First-principles data

B3LYP run on GeO2 (C2/m, no. 12) finished: electronic permittivity = 3.07, lowest optical vibration at Γ = 103 cm⁻¹, highest vibration at Γ, with the longitudinal shift = 815 cm⁻¹ [measured: GeO2 (P42/mnm): electronic permittivity 4.4 (along c)]
r2SCAN run on CaSnTe2 (Pm) finished: electronic permittivity = 20.48
HSE06, on the structure from r2SCAN+U run on CrVO4 (Imma, no. 74) finished: electronic permittivity = 5.88
r2SCANh run on Mg2Ga2(CN2)5 (P-1, no. 2) finished: electronic permittivity = 3.18, lowest optical vibration at Γ = 94 cm⁻¹, highest vibration at Γ, with the longitudinal shift = 2320 cm⁻¹
HSE06 run on Cu2Al2TeSe3 (C2, no. 5) finished: electronic permittivity = 6.63, lowest optical vibration at Γ = 61 cm⁻¹, highest vibration at Γ, with the longitudinal shift = 381 cm⁻¹
r2SCAN run on LaGaAlN3 (Cc) finished: electronic permittivity = 5.95, lowest optical vibration at Γ = 96 cm⁻¹, highest vibration at Γ, with the longitudinal shift = 788 cm⁻¹, mean frequency of the polar vibrations = 187 cm⁻¹
r2SCAN run on MgGaTiN3 (Cc) finished: electronic permittivity = 5.83, lowest optical vibration at Γ = 166 cm⁻¹, highest vibration at Γ, with the longitudinal shift = 853 cm⁻¹, mean frequency of the polar vibrations = 479 cm⁻¹
HSE06, on the structure from r2SCAN+U run on Na5Mn2AlF12 (P21/c) finished: electronic permittivity = 1.96
r2SCANh run on triclinic WO3 (P-1, no. 2) finished: electronic permittivity = 4.91, lowest optical vibration at Γ = 45 cm⁻¹, highest vibration at Γ, with the longitudinal shift = 1098 cm⁻¹ [measured: WO3 (P21/c): electronic permittivity 5 (300 K)]
r2SCAN run on Ca4SbBr5 (I41/amd) finished: electronic permittivity = 3.98
PBE0 run on NaScTi2O6 (R-3, no. 148) finished: electronic permittivity = 3.52, highest vibration at Γ, with the longitudinal shift = 793 cm⁻¹
HSE06 run on In5Ta5O4(CN2)F20 (Cm, no. 8) finished: electronic permittivity = 2.64, lowest optical vibration at Γ = 10 cm⁻¹, highest vibration at Γ, with the longitudinal shift = 2250 cm⁻¹
r2SCANh run on YMg5Al9C10 (Cm, no. 8) finished: electronic permittivity = 7.68, lowest optical vibration at Γ = 105 cm⁻¹, highest vibration at Γ, with the longitudinal shift = 831 cm⁻¹
r2SCAN run on Li2O2 (P-6) finished: electronic permittivity = 2.75, lowest optical vibration = 89 cm⁻¹, highest vibration at Γ, with the longitudinal shift = 880 cm⁻¹, polar coupling factor 1/ε∞ − 1/ε0 = 0.255
r2SCAN run on TaV3O10 (P4/n) finished: electronic permittivity = 5.51
r2SCAN run on NaAl3O6H2 (R-3m, no. 166) finished: electronic permittivity = 2.84, lowest optical vibration at Γ = 61 cm⁻¹, highest vibration at Γ, with the longitudinal shift = 1967 cm⁻¹, mean frequency of the polar vibrations = 283 cm⁻¹
r2SCAN run on Ag3In2AlO6 (C2/m) finished: electronic permittivity = 5.18, lowest optical vibration at Γ = 65 cm⁻¹, highest vibration at Γ, with the longitudinal shift = 684 cm⁻¹, mean frequency of the polar vibrations = 379 cm⁻¹
r2SCAN run on InSb2S4Cl (C2/m, no. 12) finished: electronic permittivity = 9.26
r2SCANh run on Ge3Si (P-4m2, no. 115) finished: electronic permittivity = 13.56, lowest optical vibration at Γ = 99 cm⁻¹, highest vibration at Γ, with the longitudinal shift = 410 cm⁻¹
HSE06 run on ZnTa2O6 (P-3, no. 147) finished: electronic permittivity = 4.33, lowest optical vibration at Γ = 48 cm⁻¹, highest vibration at Γ, with the longitudinal shift = 781 cm⁻¹
r2SCAN+U run on VO2F (Cmm2) finished: electronic permittivity = 4.08, lowest optical vibration = 57 cm⁻¹, highest vibration at Γ, with the longitudinal shift = 1117 cm⁻¹, largest principal refractive index = 2.52, largest principal Born charge of V = 9.20 e
r2SCAN run on ZnAl3GeN5 (P21, no. 4) finished: electronic permittivity = 4.66, lowest optical vibration at Γ = 109 cm⁻¹, highest vibration at Γ, with the longitudinal shift = 882 cm⁻¹, mean frequency of the polar vibrations = 580 cm⁻¹
r2SCANh run on Cs2LiTaO4 (Pca21, no. 29) finished: electronic permittivity = 2.91, lowest optical vibration at Γ = -12 cm⁻¹, highest vibration at Γ, with the longitudinal shift = 867 cm⁻¹
r2SCAN run on HfZrO4 (P2/c, no. 13) finished: electronic permittivity = 4.54, lowest optical vibration at Γ = 112 cm⁻¹, highest vibration at Γ, with the longitudinal shift = 777 cm⁻¹, mean frequency of the polar vibrations = 237 cm⁻¹
r2SCANh run on GeNb2O5S (Cc, no. 9) finished: electronic permittivity = 6.48, lowest optical vibration at Γ = 75 cm⁻¹, highest vibration at Γ, with the longitudinal shift = 934 cm⁻¹
HSE06, on the structure from r2SCAN run on Gd2O3 (C2/m, no. 12) finished: electronic permittivity = 4.07 [measured: Gd2O3 (phase not stated): electronic permittivity 4.4 (from n squared)]
r2SCAN run on Li7I8 (C2/m, no. 12) finished: electronic permittivity = 4.00
HSE06, on the structure from r2SCAN run on CaMgMn2O4 (R-3m, no. 166) finished: electronic permittivity = 3.82
r2SCAN run on MgGa6Al5Nb3O24 (Cm, no. 8) finished: electronic permittivity = 4.45, lowest optical vibration = -110 cm⁻¹, highest vibration at Γ, with the longitudinal shift = 856 cm⁻¹, largest principal refractive index = 2.47, largest principal Born charge of Nb = 11.01 e
r2SCAN+U run on TaVO5 (Cc, no. 9) finished: electronic permittivity = 6.03
r2SCAN run on CsTe2O6 (R-3m, no. 166) finished: electronic permittivity = 5.84, lowest optical vibration at Γ = 57 cm⁻¹, highest vibration at Γ, with the longitudinal shift = 746 cm⁻¹
r2SCAN run on NaCaBr3Cl2 (Pnma) finished: electronic permittivity = 3.97, lowest optical vibration at Γ = 18 cm⁻¹, highest vibration at Γ, with the longitudinal shift = 272 cm⁻¹